DFT results

[HSE06 hybrid DFT] orthorhombic Th2BiLa2SbO2NH (Pmm2, orthorhombic): formation energy per atom = -2.13 eV atom⁻¹
[DFT (PBEsol)] (110) tetragonal In2La3Ca surface (P4/mmm, tetragonal): WF = 3.13 eV
[r2SCAN meta-GGA] (001) orthorhombic BeSiO3 surface (Ibam, orthorhombic): surface formation energy = 1.14 J m-2
[r2SCAN meta-GGA] orthorhombic Sc4Si3Se (Cmcm, orthorhombic): formation energy per atom = -1.12 eV atom⁻¹
[phonons alone in r2SCAN, at 300 K] hexagonal Zr3YB8 (P6/mmm, hexagonal), spin-orbit: if heavy: intrinsic (phonon-limited) resistivity ρe-ph at room temperature (r²SCAN plus SOC correction, if any) = 10.30 μΩ cm, r2SCAN electron mean free path at room temperature, including any spin-orbit correction = 23.6 nm
[r2SCAN+rVV10] tetragonal RbGeTe2 (I-42m, tetragonal): formation energy per atom = -0.56 eV atom⁻¹
[r2SCAN meta-GGA] (100) triclinic BaLa2ThB4O12 surface (P-1, triclinic): ionization energy = 5.87 eV
[r2SCAN+rVV10] ZrSnS (P4/nmm): average volume per atom = 20.5 Å³ per atom
[r2SCAN+U] Ag3Cu8AuO6 (P-1), (113) surface: ionization energy = 5.54 eV
[r2SCAN meta-GGA] Cs2K4Pd3C6 (C2221): G = 13 GPa, tensile modulus = 35 GPa
[r2SCAN meta-GGA] hexagonal AlLa2I3 (P-6m2, hexagonal): ρ_calc = 4.88 g/cm^3, decomposition energy ΔEd (compound minus competing phases) = 19 meV atom⁻¹, atomisation energy per atom = 3.93 eV atom⁻¹, total density of states (TDOS) at EF = 0.22 per eV per atom
[HSE06 with spin-orbit coupling where it matters] tetragonal InCdLiP2 (P-4m2, tetragonal): conduction-band effective mass = 0.10 mₑ
[r2SCAN+rVV10] (13-1) monoclinic SbOCl2 surface (Cm, monoclinic): surface formation energy = 0.26 J m-2
[r2SCAN meta-GGA] monoclinic In3AgCs2Te6 (C2/c, monoclinic): ρ_calc = 5.01 g/cm^3, decomposition energy ΔEd (compound minus competing phases) = -5 meV atom⁻¹, atomisation energy per atom = 2.84 eV atom⁻¹
[r2SCAN meta-GGA] rhombohedral AuLiGe2Cl6 (R-3, rhombohedral): ρ_calc = 2.83 g/cm^3, decomposition energy ΔEd (compound minus competing phases) = 53 meV atom⁻¹, atomisation energy per atom = 3.10 eV atom⁻¹
[an independent-particle absorption spectrum (r2SCAN+rVV10, shifted to HSE06's gap)] orthorhombic CdGeTe2 (Pnma, orthorhombic): theoretical absorption onset relative to the band gap = 0.18 eV, refractive-index anisotropy at 589 nm = 1.268, index of refraction n for 589 nm light = 4.49
[HSE06 hybrid DFT] RbCeCuSe3 (Cmcm): theoretical smallest direct band-gap energy Eg,dir = 1.80 eV
[r2SCAN meta-GGA] triclinic Ir3CsTe8 (P-1, triclinic), spin-unpolarized: ρ_calc = 7.43 g/cm^3, atomisation energy per atom = 3.77 eV atom⁻¹, total density of states (TDOS) at EF = 0.074 per eV per atom
[r2SCAN meta-GGA] tetragonal Co4FeTiSi2 (P4/mmm, tetragonal): formation energy per atom = -0.54 eV atom⁻¹
[HSE06, of the electrons alone, at long wavelengths] wolframite-type magnesium molybdate: birefringence δ = 0.219, optical refractive index = 2.043 [experiment: MgMoO4 (C2/m): refractive index 1.83 (powder, at 589 nm, middle principal value, grain immersion in white light)]
[perturbation theory (r2SCAN)] 2H-WTe2 (P63/mmc), temperature: 900, bands: hse06, carriers: electrons, doping: 19: ε∞ used in AMSET = 14.4
[isotropic Eliashberg theory in r2SCAN] Ti2Nb2In (P4/nmm): isotropic Eliashberg Tc = 7.2 K
[r2SCAN meta-GGA] LiZnBS3 (Cc): bulk modulus = 43 GPa
[HSE06 hybrid DFT] MgIn2S4 (Fd-3m): theoretical smallest direct band-gap energy Eg,dir = 2.75 eV
[HSE06 hybrid DFT] SrSiO3 (Pm-3m): theoretical smallest direct band-gap energy Eg,dir = 5.41 eV
[r2SCAN meta-GGA] orthorhombic Al4GaAs5 (Cmc2_1, orthorhombic), temperature: 300: lattice thermal conductivity along the most conductive direction at room temperature (BTE, r2SCAN) = 41.81 W/(m K), isotopically pure average lattice thermal conductivity at room temperature (r2SCAN, BTE) = 37.96 W/(m K), τ_4ph⁻¹/τ_tot⁻¹ for heat-carrying modes (r2SCAN-BTE, T = 300 K) = 10.5 %, Λ50 at room temperature (phonon BTE, r2SCAN) = 365.6 nm, lattice thermal conductivity along the a axis at room temperature from the Boltzmann transport equation with r2SCAN = 31.72 W/(m K), lattice thermal conductivity along the b axis at room temperature (BTE, r2SCAN) = 39.36 W/(m K)
[Boltzmann equation in PET-MAD, on a structure that the potential relaxed and DFT didn't] tetragonal tantalum borate (I4_1/amd, tetragonal), temperature: 300: coherence (tunnelling) conductivity normalised to total κL at room temperature (BTE, MLIP force constants) = 1.15 %, four-phonon scattering fraction for heat-carrying phonons at room temperature (BTE, MLIP) = 3.3 %, MLIP-BTE mean free path Λ50 at 50% thermal conductivity accumulation at room temperature = 178.9 nm, lattice thermal conductivity along the a axis at room temperature from the Boltzmann transport equation with a machine learning interatomic potential = 37.28 W/(m K), BTE-calculated LTC along the b axis at room temperature using a machine-learning force field (MLFF) = 37.28 W/(m K), c-axis κ_lat at room temperature from Boltzmann transport with a machine-learned force field = 46.41 W/(m K)
[DFT (PBEsol)] hexagonal AlTiHfN (P6_3mc, hexagonal): ρ_calc = 7.82 g/cm^3, decomposition energy ΔEd (compound minus competing phases) = 31 meV atom⁻¹, total density of states (TDOS) at EF = 0.42 per eV per atom
[r2SCAN+U] Na2LiMnF5 (Ima2): bulk modulus = 51 GPa
[PBEsol, with the gap widened to HSE06's] wurtzite beryllium telluride, carriers: holes: high-frequency dielectric constant with the band gap corrected to the HSE06 value = 6.8, static dielectric constant with the band gap corrected to the HSE06 value = 7.9
[r2SCAN meta-GGA] Sc2NS (P63/mmc), spin-orbit: if heavy: minimum eigenvalue of the electron-phonon resistivity tensor ρe-ph at room temperature = 18.98 μΩ cm, ρ_max/ρ_min over crystal directions = 8.44, phonon-limited resistivity at 77 K from the Ziman formula (r2SCAN, including any spin-orbit correction) = 1.35 μΩ cm, temperature coefficient of the phonon-limited resistivity at room temperature (r2SCAN, with any spin-orbit correction) = 0.450 % per K, Drude relaxation time at room temperature (r2SCAN, with any spin-orbit correction) = 12.3 fs, plasma frequency ωp (r²SCAN, with any spin-orbit correction) = 3.85 eV
[r2SCAN meta-GGA] Zn3Se2S (Cc): bulk modulus = 69 GPa